1. AlB2N3 (Cm), at 16 GPa: r2SCAN+rVV10 maximum first-shell B–neighbour separation r_max 1.465 angstrom, volume change -7.575 %
2. Sc2N (No. 166): r²SCAN crystallographic density Dx 3.578 g/cc, average nearest-neighbor distance 2.225 angstrom, a-axis lattice constant 3.222 angstrom, lattice parameter c 32.19 angstrom, min. NN distance for Sc 2.224 angstrom
3. GaAl7N8 (No. 65), under biaxial strain of +1% in the (001) plane: PET-OMat-S (machine-learned potential) strain energy per atom 3.315 meV/atom, average in-plane normal stress (+ tensile, − compressive) 6.141 GPa
4. zircon-type ScVO4 (I41/amd): PBEsol V/N 12 Å3/atom [expt.: volume 11.72 Å³/atom (diffraction)]